DFT results

AsOF (P1̄), under 8 GPa pressure by SevenNet-l3i5+D3(BJ) (machine-learned potential) (remark: without LO-TO splitting) -> highest optical phonon frequency at Γ 694 1/cm
NaH₂N (Pmmn) by r2SCAN+D4 (remark: without LO-TO splitting) -> highest optical phonon frequency at Γ 3445 1/cm; vs expt.: NaH2N (Fddd): highest zone-centre phonon = 3258 cm⁻¹ (powder, 295 K, Raman spectroscopy)
Zr₆CoSe₂ (P6̄2m) by MACE-MPA-0 (machine-learned potential) (remark: without LO-TO splitting) -> highest optical phonon frequency at Γ 205 1/cm
Au₂AgZn (P4/mmm), under 12 GPa pressure by PET-MAD-S 1.6 (machine-learned potential) (remark: without LO-TO splitting) -> highest optical phonon frequency at Γ 208 1/cm
V2N (Pnnm) by r2SCAN (remark: without LO-TO splitting) -> highest optical phonon frequency at Γ 645 1/cm
HfZrPtS₆ (P3m1), +0.75% equibiaxial strain in (0001) by rVV10 (remark: without LO-TO splitting) -> highest optical phonon frequency at Γ 330 1/cm
RbSrH₂F (P4/mmm), keeping the RbCaH₂F lattice by CAM-B3LYP (remark: without LO-TO splitting) -> highest optical phonon frequency at Γ 1428 1/cm
Cs4BeAs2 (R-3m) by r2SCAN (remark: without LO-TO splitting) -> highest optical phonon frequency at Γ 778 1/cm
hcp cadmium metal by r2SCAN (remark: without LO-TO splitting) -> highest optical phonon frequency at Γ 88 1/cm
Ag₂MnPbS₄ (I4̄2m) by PET-OMat-S (machine-learned potential) (remark: without LO-TO splitting) -> highest optical phonon frequency at Γ 335 1/cm
greenockite (cadmium(II) sulfide), uniaxially strained by -0.75% along [11̄00] by r2SCAN (remark: without LO-TO splitting) -> highest optical phonon frequency at Γ 296 1/cm; vs expt.: CdS (F-43m): highest zone-centre phonon = 246 cm⁻¹ (film, 4.1 nm, 100 K, in situ resonant Raman)
Zn₂HfO₄ (C2/m), +0.5% equibiaxial strain in (010) by PBEsol (remark: without LO-TO splitting) -> highest optical phonon frequency at Γ 717 1/cm
Sr₂ZnO₃ (Immm) by r2SCAN (remark: without LO-TO splitting) -> highest optical phonon frequency at Γ 532 1/cm
Nb4N5 (I4/m) by HSE06 (remark: without LO-TO splitting) -> highest optical phonon frequency at Γ 676 1/cm
Fr₆H₂BrCl₃ (Cm), +1.5% equibiaxial strain in (100) by PBEsol (remark: without LO-TO splitting) -> highest optical phonon frequency at Γ 527 1/cm
Cd₂MgZn₃Se₆ (P1) by MACE-MPA-0 (machine-learned potential) (remark: without LO-TO splitting) -> highest optical phonon frequency at Γ 270 1/cm
NaLuO₂ (P6₃/mmc) by PBEsol (remark: without LO-TO splitting) -> highest optical phonon frequency at Γ 505 1/cm
Cs6Te2SeS (P3), on the lattice of Fr6Te2SeS by HSE06 (remark: without LO-TO splitting) -> highest optical phonon frequency at Γ 378 1/cm
CdZn5Se3Te3 (P3m1) by Stillinger-Weber (force field) (remark: without LO-TO splitting) -> highest optical phonon frequency at Γ 316 1/cm
InSiS₃ (P3̄1m), +0.5% equibiaxial strain in (0001) by HSE06+D3 (remark: without LO-TO splitting) -> highest optical phonon frequency at Γ 605 1/cm
LiKSO₄ (I4̄) by r2SCAN (remark: without LO-TO splitting) -> highest optical phonon frequency at Γ 1126 1/cm
H₂Pb₂SOI₂ (Cm) by r2SCAN+rVV10 (remark: without LO-TO splitting) -> highest optical phonon frequency at Γ 3700 1/cm
InAl₅P₆ (R3) by GFN1-xTB (tight binding) (remark: without LO-TO splitting) -> highest optical phonon frequency at Γ 385 1/cm
Ni3Si (Pm-3m), +2% uniaxial strain along [110] by PBEsol (remark: without LO-TO splitting) -> highest optical phonon frequency at Γ 335 1/cm
AuCdAlS₃ (Cm) by PBEsol (remark: without LO-TO splitting) -> highest optical phonon frequency at Γ 469 1/cm
BeCuAgGeTe₄ (I4̄) by PBEsol (remark: without LO-TO splitting) -> highest optical phonon frequency at Γ 453 1/cm
Ru₂Al₃ (I4/mmm), uniaxially strained by +1% along [100] by PET-OMat-S (machine-learned potential) (remark: without LO-TO splitting) -> highest optical phonon frequency at Γ 387 1/cm
CsNaZnO2 (C2/c) by SevenNet-0 (machine-learned potential) (remark: without LO-TO splitting) -> highest optical phonon frequency at Γ 471 1/cm
Pb₂Si₃ (R3̄m) by LDA (remark: without LO-TO splitting) -> highest optical phonon frequency at Γ 470 1/cm
InGeS (P4/nmm) by MACE-MPA-0 (machine-learned potential) (remark: without LO-TO splitting) -> highest optical phonon frequency at Γ 181 1/cm
CdI2-type tin(IV) selenide, [112̄0]–[11̄00] shear strain: +3% by HSE06+D3 (remark: without LO-TO splitting) -> highest optical phonon frequency at Γ 260 1/cm
In2GaAlAs4 (R3m) by r2SCAN (remark: without LO-TO splitting) -> highest optical phonon frequency at Γ 364 1/cm